{"formula": "Ba2ZrSnO6", "sg": "Fm-3m", "xc": "SevenNet-l3i5 (machine-learned potential)", "remark": "without LO-TO splitting", "ω_max(Γ) [cm^-1]": 759}
{"formula": "WMo3Te8", "sg": "Pm", "case": "-2% biaxial strain in the (001) plane", "xc": "r2SCAN+rVV10", "density of states within about 0.4 eV of the Fermi energy [states/eV per atom]": 0.286}
{"formula": "alpha-Ti", "case": "biaxially strained by +1% in the (0001) plane", "xc": "PBE", "density of states within about 0.2 eV of the Fermi energy [states/eV per atom]": 1.099, "mean Fermi speed [10⁵ m/s]": 2.701, "strain-induced change in total energy [meV/atom]": 1.309, "mean in-plane stress σ_∥ (positive = tensile) [GPa]": 1.844}
{"formula": "LaCrGe₃", "sg": "No. 194", "case": "AFM, alternating (0001) planes", "xc": "PBE", "cell length a [Å]": 6.217, "c [Å]": 5.814, "D_calc [g/cm³]": 6.975, "mean nearest-neighbour distance [Å]": 2.647, "experimental value": "LaCrGe3 (P63/mmc): a = 6.176, c = 5.745 Å (295 K, neutron powder diffraction)"}
{"formula": "W₃Nb", "sg": "No. 10", "xc": "PBE", "D_calc [g/cm³]": 16.23, "mean nearest-neighbour distance [Å]": 2.769, "cell length a [Å]": 2.774, "b [Å]": 4.538, "c [Å]": 5.318, "β angle of the conventional unit cell [deg]": 100.0}
{"formula": "GeS", "case": "free-standing 2D crystal", "xc": "HSEsol", "electron affinity [eV]": 3.09}
{"formula": "La₂FeAlO₆", "sg": "No. 123", "xc": "SevenNet-l3i5 (machine-learned potential)", "lowest optical phonon frequency at Γ (imaginary shown as negative) [cm^-1]": -149.5}
{"formula": "Sb₂Te₂Se", "case": "free-standing 2D crystal, ε_biax = +4% in plane", "xc": "HSE06@PBE", "ionization energy [eV]": 5.30}
{"formula": "hexagonal NiSb", "case": "+1% axial strain in the [0001] direction", "xc": "r2SCAN", "cell length a [Å]": 3.916, "c [Å]": 5.181, "D_calc [g/cm³]": 8.711, "mean nearest-neighbour distance [Å]": 2.598, "shortest Sb–neighbor distance in the first coordination shell [Å]": 2.605, "distance from antimony to the furthest atom in its first coordination sphere [Å]": 2.605, "experimental value": "unstrained NiSb (breithauptite, P63/mmc): density = 8.74 g/cm³ (X-ray density); unstrained NiSb (breithauptite, niccolite type, P63/mmc): a = 3.942, c = 5.155 Å (298 K, X-ray diffraction)"}
{"formula": "Ba2MgFe4Si4", "sg": "Cmcm", "xc": "PBE", "ΔH_f [eV per atom]": -0.30}
{"formula": "NiAg₂Al₅", "sg": "No. 25", "case": "biaxially strained by -2.4% in the (001) plane", "xc": "r2SCAN", "density of states within about 0.2 eV of the Fermi energy [states/eV per atom]": 0.377}
{"formula": "TiTaO4", "sg": "Pmn21", "case": "+2% biaxial strain in the (100) plane, other dimensions held", "xc": "LAK", "net magnetic moment μ [μ_B/atom]": 0.11}
{"formula": "ordered Ta₀.₅Nb₀.₅N", "sg": "No. 156", "xc": "MACE-MPA-0 (machine-learned potential)", "elastic tensor component C44 [GPa]": 42.00}
{"formula": "BiO₂", "sg": "No. 136", "xc": "LAK", "density of states within about 0.2 eV of the Fermi energy [states/eV per atom]": 0.367}
{"formula": "GaSb", "case": "sheet", "xc": "PBE", "lowest optical phonon frequency at Γ (imaginary shown as negative) [cm^-1]": -99.32}
{"formula": "InGaPSb", "sg": "No. 8", "xc": "SevenNet-l3i5 (machine-learned potential)", "ΔH_f [eV per atom]": -0.20}
{"formula": "anhydrite II (CaSO₄)", "case": "+0.8% axial strain in the [100] direction", "xc": "mBJ", "electron effective mass [m_e]": 2.67}
{"formula": "ZrTe2", "sg": "I41/amd", "case": "on the lattice of SnTe2", "xc": "PBEsol", "mean nearest-neighbour distance [Å]": 2.892, "⟨d⟩ from the Zr site to its 6 NNs [Å]": 2.892}
{"formula": "CoNiSn₂", "sg": "No. 58", "xc": "MACE-MPA-0 (machine-learned potential)", "lowest optical phonon frequency at Γ (imaginary shown as negative) [cm^-1]": 58.46}
{"formula": "Ce₂ZrO₆", "sg": "No. 164", "case": "+1.6% biaxial strain parallel to (0001), zero out-of-plane strain", "xc": "mBJ", "theoretical E_gap [eV]": 1.77}
{"formula": "Zr₃Sn₃N₈", "sg": "No. 174", "case": "10 GPa", "xc": "HSE06@PBE", "theoretical minimum direct band gap [eV]": 2.107}
{"formula": "MgCdZn₂Te₄", "sg": "No. 156", "xc": "PBE", "atomic volume [Å³/atom]": 32.4}
{"formula": "cubic Rb₂SiF₆", "sg": "No. 225", "xc": "HSE06", "theoretical E_gap [eV]": 9.13}
{"formula": "La8Se", "sg": "P-62m", "xc": "PET-OMAD-S (machine-learned potential)", "atomic volume [Å³/atom]": 32.5}
{"formula": "SrAg₂Si₂", "sg": "No. 139", "xc": "PET-OMAD-S (machine-learned potential)", "ΔH_f [eV per atom]": -0.35}
{"formula": "tsumgallite (HGaO₂)", "xc": "PBE", "isotropic shear modulus μ (Hill approximation) [GPa]": 72.11, "E_Hill [GPa]": 181.0, "Poisson's ratio (Voigt–Reuss–Hill average)": 0.255, "longitudinal wave velocity of the polycrystalline aggregate [km s⁻¹]": 6.631, "shear sound speed (polycrystalline) [km s⁻¹]": 3.801}
{"formula": "Lu2Pb2O7", "sg": "Fd-3m", "xc": "MACE-MPA-0 (machine-learned potential)", "ΔH_f [eV per atom]": -2.27}
{"formula": "BaSnCSe", "sg": "No. 160", "case": "2 GPa", "xc": "SCAN", "mean Fermi speed [10⁵ m/s]": 2.235}
{"formula": "NaLuO2", "sg": "I41/amd", "xc": "PBE", "atomic volume [Å³/atom]": 12.9}
{"formula": "Cs₂GeI₆", "sg": "No. 225", "case": "-2.4% axial strain in the [110] direction", "xc": "PBEsol", "atomic volume [Å³/atom]": 40.2}
{"formula": "AuAg3In2", "sg": "P-6m2", "xc": "PBEsol+D3(BJ)", "density of states within about 0.2 eV of the Fermi energy [states/eV per atom]": 0.229}
{"formula": "ordered CoGe₀.₅Si₀.₅", "sg": "No. 4", "case": "+1.2% axial strain in the [001] direction", "xc": "PBEsol", "lowest optical phonon frequency at Γ (imaginary shown as negative) [cm^-1]": 117.7}